Computed values

| compound | space group | theory | result | lab value |
|---|---|---|---|---|
| ytterbium hexaboride | Pm-3m, cubic | LAK | longitudinal speed of sound 7.00 km/s; transverse speed of sound 3.98 km/s; Debye temperature 559 K | Debye temperature = 274 K |
| Ruddlesden-Popper Ba₃Zr₂S₇ | P4₂/mnm, tetragonal | rVV10 | volume 27.2 Å³ per atom | volume = 26.32 Å³/atom (153 K, diffraction) |
| BaMn₂P₂ (barium manganese phosphide) | I4/mmm, tetragonal | B3LYP | lattice constant a 4.140 Å; lattice constant c 13.446 Å | a = 4.037, c = 13.061 Å |
| CsCl-type HfRh | - | rVV10 | spin moment of Rh 0.00 μB | - |
| ScMn₂ Laves phase | - | revTPSS | volume 13.6 Å³ per atom | - |
| beta-NaFeO2-type lithium thiogallate | - | optB86b-vdW | computed least direct gap 2.97 eV | band gap = 4.15 eV |
| hafnium tin carbide MAX phase | - | vdW-DF-cx | elastic constant C33 264 GPa; elastic constant C44 107 GPa; elastic constant C66 94.3 GPa | - |
| Heusler Ru₂MnGa | Fm-3m, cubic | BLYP | spin moment of Mn 2.64 μB | - |